With r²SCAN+rVV10, we obtain for TlP4F (P21/m) an average volume per atom of 19.8 Å³ per atom. With DFT (r2SCAN), we obtain for Na4MnOF4 (R3m) an average volume per atom of 12.4 Å³ per atom. Calculations on Cs2Li2(O2)(OH)2 (Immm) with DFT (r2SCAN) yield an average volume per atom of 17.5 Å³ per atom. Calculations on NiFe2TaO6 (P1) with DFT (r2SCAN) yield an average volume per atom of 10.6 Å³ per atom. Calculations on Sc2CuAl3 (Cmcm) with DFT (r2SCAN) yield an average volume per atom of 17.0 Å³ per atom. With DFT (r2SCAN), we obtain for LaBO3 (lanthanum borate) (R-3c) an average volume per atom of 14.0 Å³ per atom. As measured, LaBO3 (Pnma) has a volume of 12.52 Å³/atom (diffraction). Calculations on Mg2Al2Se5 (P21) with r²SCAN+rVV10 yield an average volume per atom of 25.2 Å³ per atom. Calculations on Hg3Mn2Se3 (P-3m1) with r²SCAN+rVV10 yield an average volume per atom of 23.3 Å³ per atom. With r²SCAN+rVV10, we obtain for alpha-zinc chloride an average volume per atom of 24.0 Å³ per atom. When ZnCl2 (P21/c) is measured, the volume is 25.10 Å³/atom (diffraction). With DFT (r2SCAN), we obtain for CaMnN (P42/mmc) an average volume per atom of 16.2 Å³ per atom. Calculations on Fe3Cr5S12 (P1) with DFT (r2SCAN) yield an average volume per atom of 18.2 Å³ per atom. With DFT (r2SCAN), we obtain for TlTaS3 (Cmc21) (spin polarisation off) an average volume per atom of 27.7 Å³ per atom. Measurements on TlTaS3 (Pnma) find a volume of 22.97 Å³/atom (diffraction). With HSEsol, we obtain for KLiAl2Se4 (I-4) an average volume per atom of 25.7 Å³ per atom. With DFT (r2SCAN), we obtain for Ce3Np2O10 (R-3m) an average volume per atom of 13.3 Å³ per atom. Calculations on Tl4WO5 (P21) with DFT (r2SCAN) yield an average volume per atom of 24.8 Å³ per atom. With DFT (r2SCAN), we obtain for Rb3LiS2 (P21/m) an average volume per atom of 30.7 Å³ per atom. With r²SCAN+U, we obtain for Li4Mn5O12 (C2) an average volume per atom of 9.3 Å³ per atom. Calculations on Ni3O4 (Pbam) with r²SCAN+U yield an average volume per atom of 9.4 Å³ per atom. With DFT (r2SCAN), we obtain for Mg2TiH6 (Immm) an average volume per atom of 8.1 Å³ per atom. With DFT (r2SCAN), we obtain for Ta9Ni2Os2C7 (I4/mmm) an average volume per atom of 12.0 Å³ per atom. With r²SCAN+rVV10, we obtain for MgGeO2(OH)2 (Pm) an average volume per atom of 7.8 Å³ per atom. Calculations on HfNI (Pmmn) with r²SCAN+rVV10 yield an average volume per atom of 23.7 Å³ per atom. With r²SCAN+rVV10, we obtain for RbAu2SbP2 (C2/c) an average volume per atom of 24.7 Å³ per atom. With DFT (r2SCAN), we obtain for BiIrSe (P21/c) an average volume per atom of 21.8 Å³ per atom. With r²SCAN+U, we obtain for Li3Co5O8 (C2/m) an average volume per atom of 8.4 Å³ per atom. Calculations on Na4HgCd2Zn (P-4m2) with DFT (r2SCAN) yield an average volume per atom of 22.7 Å³ per atom. With r²SCAN+rVV10, we obtain for U2PN (C2/m) an average volume per atom of 18.0 Å³ per atom. Calculations on Fe3VO6 (P-1) with DFT (PBEsol) yield an average volume per atom of 9.8 Å³ per atom. Calculations on K3P7 (R3m) with DFT (r2SCAN) yield an average volume per atom of 30.3 Å³ per atom. With r²SCAN+rVV10, we obtain for Hf(TeO3)F2 (P-1) an average volume per atom of 12.2 Å³ per atom. With DFT (r2SCAN), we obtain for Li2CaSiO4 (lithium calcium silicate) (I-42m) an average volume per atom of 10.2 Å³ per atom. In the lab, it shows a volume of 10.33 Å³/atom (diffraction). Calculations on NaCr5S8 (P2/m) with DFT (r2SCAN) yield an average volume per atom of 18.5 Å³ per atom.